Calculated properties

Sr7Cu8FeO16 [Fmm2] by r2SCAN+U (remark: the magnetic order is undecided) -> net magnetic moment μ 0.12 Bohr magnetons per atom
(121) perovskite ScHoO₃ surface by r2SCAN+rVV10 (remark: 4f levels left out) -> electron affinity (semilocal DFT) 1.72 eV, semilocal ionization energy 6.85 eV
AlCo₂Fe₂ [R-3m, no. 166] by r2SCAN+rVV10 -> net magnetic moment μ 1.69 Bohr magnetons per atom
perovskite TiYO₃ [Pnma, no. 62], neutral O-site vacancy, oxygen chemical potential at its upper limit by r²SCAN -> E_form 6.54 eV
Nb₇Te₆ [P-1, no. 2] by r²SCAN -> shear modulus 32 GPa, elastic modulus (E) 79 GPa
InSc₃S₆ [I4₁/amd, no. 141] by HSE -> mean atomic volume 23.0 Å^3/atom
(100) Si₂H₂S₃ surface [P-42₁c, no. 114] by r2SCAN+rVV10 -> surface formation energy 0.16 J/m²
(321) Ta₃Sb surface [Pm-3n, no. 223] by r²SCAN -> surface formation energy 2.14 J/m²
PbSi₁₅F₆₄ [P-43m, no. 215] by HSE -> theoretical energy gap 5.48 eV
Mn₂NdSr₂O₇ [I4/mmm, no. 139] by r²SCAN -> crystal density 6.10 g/cm^3, E_hull (compound itself excluded from the hull) -1 meV/atom, DOS at the Fermi level 0.08 per eV per atom
In₃MgSc₅ [P6₃/mcm, no. 193] by r²SCAN -> E_f -0.46 eV/atom
(001) MgCu₂GeTe₄ surface [I-42m, no. 121] by r2SCAN+rVV10 (remark: may be polar) -> surface formation energy 0.91 J/m²
AlInAg₂Te₂Se₂ [C2, no. 5] by the study of doping limits (r2SCAN+rVV10, against HSE06's band edges) -> n-type doping limit (E_CBM − EF) 0.43 eV, p-type doping limit relative to the valence band maximum 0.16 eV
Zr₂BN [Cmcm, no. 63], interstitial Ag by r²SCAN -> Δμ_tot of the cell upon incorporation of a single Ag atom 0.00 Bohr magnetons
α-PbO2-type GeO₂ by r2SCAN, without spin-orbit coupling, averaged at 300 K, over all directions -> average effective mass of holes 2.31 m0
(20-21) Al₃LuC₃ surface [P6₃/mmc, no. 194] by r2SCAN+rVV10 (remark: may be polar) -> surface formation energy 2.30 J/m²
Zr5CuIn3 [P-62m], (10-10) surface by GGA-PBEsol -> surface formation energy 1.58 J/m²
ZnPt₅Mg₆ [P2/m, no. 10] by RPBE -> RPBE-calculated adsorption energy E_ads for CO -0.953 eV
antiperovskite SnBa₃O [Pm-3m, no. 221] by r²SCAN -> mean atomic volume 32.7 Å^3/atom; vs measured: volume = 32.34 Å³/atom (diffraction)
(31-1) TiHfN₂ surface [C2/m, no. 12], slab: large by r²SCAN -> adsorption energy of CO calculated with the r²SCAN functional -0.926 eV
SnAu₂BaSe₄ [I222, no. 23] by HSE -> mean atomic volume 30.2 Å^3/atom
Sn₃AgLa₃ [C2/m, no. 12] by GGA-PBEsol -> crystal density 7.34 g/cm^3, E_hull (compound itself excluded from the hull) 22 meV/atom, DOS at the Fermi level 0.57 per eV per atom
Ir₆La₄O₁₉ [I23, no. 197] by GGA-PBEsol -> incompressibility 104 GPa
Na₂Ba₆Nb₂O₁₇P₂ [P-3m1, no. 164] by r²SCAN -> energy of the self-trapped electron level below the conduction band edge 1.52 eV, stabilization energy due to electron self-trapping 0.44 eV
(123) Au₁₁Sr₃ surface [Immm, no. 71] by r²SCAN -> r²SCAN adsorption energy of H -0.183 eV, adsorption energy of CO calculated with the r²SCAN functional -0.45 eV, difference in adsorption energy (H minus CO) at the r2SCAN level 0.27 eV
GaAg₅ [P-62m, no. 189] by r2SCAN+rVV10 -> shear modulus 27 GPa, elastic modulus (E) 74 GPa
Zn₃As₂O₆ [Pbam, no. 55] by r²SCAN -> crystal density 4.26 g/cm^3, E_hull (compound itself excluded from the hull) -28 meV/atom, cohesive energy 3.99 eV/atom; vs measured: density = 4.27 g/cm³ (reinerite, specific gravity)
Al₂Ti₄CN [P-3m1, no. 164] by r²SCAN -> net magnetic moment μ 0.00 Bohr magnetons per atom
Ca₃BN₃ [P4/mmm, no. 123] by a fit to the RPA's screening (on r2SCAN's bands) -> range-separation parameter μ 1.34 Å⁻¹
SnHg₂SiP₄ [I-4, no. 82] by r2SCANh -> E_f -0.08 eV/atom
barium tetragermanate-type BaSi₄O₉ [P321, no. 150], interstitial Zn by the study of a defect (r2SCAN, against HSE06's band edges) -> energy of formation of the defect with the Fermi energy at the gap centre, in the growth limit that favours it 2.37 eV, interstitial formation energy at mid-gap (elemental reference) 2.37 eV
ScIn17Al6O36 [P1] by HSE -> theoretical energy gap 3.48 eV